DFT results

At the PET-OMat-S (machine-learned potential) level, Ni<sub>3</sub>AuZn (C2/c) shows a shear modulus (Hill average) of 48.45 GPa, a Young's modulus (Hill average) of 132.3 GPa, a Poisson's ratio (Hill average) of 0.365, a longitudinal speed of sound in a polycrystal of 4.464 km/s, a transverse speed of sound in a polycrystal of 2.057 km/s and an elastic Debye temperature of 295.6 K.
At the PET-MAD-S 1.6 (machine-learned potential) level, Sr2CoNbO6 (Fm-3m) shows a volume of 11.7 Å³/atom.
According to HSE06+D3, C6H4S4 (P-1) (remark: doubtful) has a hole mass (harmonic mean over directions) of 3.000 m_e.
According to PET-OMat-S (machine-learned potential), Ta<sub>2</sub>Ru (C2/m) (uniaxially strained by -1.2% along [100]) has an energy relative to the unstrained cell of 1.497 meV/atom and a uniaxial stress, positive in tension of -2.381 GPa.
According to r²SCAN, Rb4NaLiB2P4 (Cm) (on the lattice of K4NaLiB2P4) has a mean distance to the nearest neighbour of 2.385 Å and a mean distance from the Rb site to its first shell of neighbours of 3.479 Å.
According to r²SCAN, W<sub>9</sub>Cu (Cmmm) has a volume of 15.6 Å³/atom.
In experiments on CH7F5N6O2S (P-1), the volume is 10.11 Å³/atom (293 K, diffraction). According to r2SCAN+D3(BJ), CH<sub>7</sub>F<sub>5</sub>N<sub>6</sub>O<sub>2</sub>S (P-1) has a volume of 9.5 Å³/atom.
At the MACE-MPA-0 (machine-learned potential) level, PtO<sub>2</sub> (Pa-3) (-2.4% equibiaxial strain in (111)) shows a volume of 10.1 Å³/atom.
At the LDA level, CI<sub>3</sub>F (Pnma) (under 4.5 GPa) shows a calculated band gap of 1.60 eV.
At the PBEsol level, PbN3Br (P2_1/m, No. 11) shows a refractive index at 193 nm of 1.411, an extinction coefficient at 193 nm of 1.720 and a long-wavelength refractive index (mean over directions) of 2.442.
According to TM, MoAg<sub>4</sub> (I4/mmm) (lattice fixed to that of MoPt<sub>4</sub>) (remark: doubtful) has a density of states within about 0.2 eV of the Fermi level of 0.412 states/eV per atom.
At the PBEsol level, Ru3Ge4 (C2/m) shows a volume of 16.1 Å³/atom.
At the r²SCAN level, CrPd<sub>4</sub>Au<sub>3</sub> (I4/mmm) (ferromagnetic) shows a net magnetic moment of 0.46 μB/atom.
According to rVV10, CO<sub>2</sub> (Pnma) has a calculated band gap of 6.29 eV.
In the lab, Ga2AlN3 (alloy, P63mc) shows a band gap of 4.09 eV (film, photoluminescence peak). According to evGW0@r2SCAN, Ga<sub>2</sub>AlN<sub>3</sub> (P3m1) (-2% equibiaxial strain in (0001)) has a calculated smallest direct gap of 4.289 eV.
According to vdW-DF-cx, TiMoN<sub>2</sub> (P6<sub>3</sub>/mmc) (shear strain of +2.25% between the [1-100] and [0001] directions) has a density of states within about 0.2 eV of the Fermi level of 0.434 states/eV per atom.